Computed values

## ordered Ga0.5Al0.5P [R3m]
PBEsol results
density: 3.246 g/cm³
mean distance to the nearest neighbour: 2.361 Å
lattice constant a: 3.857 Å
lattice constant c: 18.90 Å
mean distance from Ga to its 4 nearest neighbours: 2.361 Å

## VGeO4 [P-421m], superlattice, 2/2 stacking
SevenNet-0 (machine-learned potential) results
volume: 10.0 Å³ per atom

## LiGaSeS [P2/m], superlattice, 1/1 stacking
HSE06 results
theoretical band gap: 1.69 eV

## PtAg2Au2 [P2/c], superlattice, 2/2 stacking
PBEsol results
density: 16.39 g/cm³
mean distance to the nearest neighbour: 2.822 Å
lattice constant a: 11.84 Å
lattice constant b: 5.675 Å
lattice constant c: 4.908 Å
β of the conventional cell: 98.53 °

## ScAlIn2N4 [P2/c], 2 + 2 superlattice
PBE results
bulk modulus: 186 GPa

## LaYBr6 [P-6]
MACE-MPA-0 (machine-learned potential) results
remark: doubtful: it relaxed to a cell whose proportions differ from the given one's by over 8%
elastic constant C11: -15.62 GPa
elastic constant C12: 25.78 GPa
elastic constant C13: 16.96 GPa
elastic constant C33: 65.96 GPa
elastic constant C44: 18.39 GPa
highest zone-centre vibration of the computed cell: 166.9 cm⁻¹

## In2Al2SbAsP2 [Pmm2], superlattice, 1/1 stacking
GW (G0W0@PBE) results
theoretical band gap: 1.03 eV

## CoZnOSe [P3m1]
LDA+U results
theoretical band gap: 0.00 eV

## TiSiO4 [Cmmm]
AM05 results
mean electron mass: 0.83 electron masses

## Au2AgIn [Pmm2]
PBEsol results
density of states within about 0.4 eV of the Fermi level: 0.261 states/eV per atom

## Sn2STe [R-3m]
r2SCAN results
volume: 28.0 Å³ per atom

## MoTe2, sheet, two layers, parallel, Te over a hollow
HSE06 results
remark: doubtful
electron affinity: 3.67 eV

## SnSSe, ultrathin sheet, parallel bilayer, Se-on-Sn stacking
PBE0@PBE results
theoretical band gap: 2.03 eV

## TiAu [P-6m2], superlattice, 1/1 stacking
EAM (force field) results
volume: 17.9 Å³ per atom
observed: TiAu (Pm-3m): volume = 17.23 Å³/atom (diffraction)

## Zr2Ta2Si3Ge [Pm]
PET-MAD-S 1.6 (machine-learned potential) results
energy of formation: -0.40 eV per atom

## tin disulfide (SnS2), ultrathin sheet, 2L, parallel orientation, S eclipsing S
PBE+D3(BJ) results
ionization potential: 6.74 eV

## Hf2S2TeSe [P3m1], superlattice, 2/2 stacking
PBE+D3(BJ) results
density of states within about 0.4 eV of the Fermi level: 0.169 states/eV per atom

## Ir2Cu3Ni3 [P2/c], 2 + 2 superlattice
PET-OMat-S (machine-learned potential) results
volume: 12.4 Å³ per atom

## BaSrCuO2Br [R3m], 1 + 1 superlattice
LDA results
density: 4.886 g/cm³
mean distance to the nearest neighbour: 2.235 Å
lattice constant a: 4.086 Å
lattice constant c: 28.23 Å
mean distance from Ba to its 3 nearest neighbours: 2.487 Å
mean distance from Sr to its 3 nearest neighbours: 2.422 Å

## ZrSnGeSiO8 [Pm], 2 + 2 superlattice
PBEsol results
volume: 10.5 Å³ per atom

## Cd3ZnS2Te2 [Pm]
PBE results
volume: 29.3 Å³ per atom

## AuBiNCl [R3m]
rVV10 results
density: 8.589 g/cm³
mean distance to the nearest neighbour: 2.354 Å
lattice constant a: 3.575 Å
lattice constant c: 23.86 Å
mean distance from N to its 4 nearest neighbours: 2.190 Å

## K4Cl2IBr [P2/m], superlattice, 1/1 stacking
LDA results
volume: 32.0 Å³ per atom

## indium monotelluride (InTe), ultrathin sheet, 2L, parallel orientation, Te eclipsing Te
PBE+D3 results
electron affinity: 3.93 eV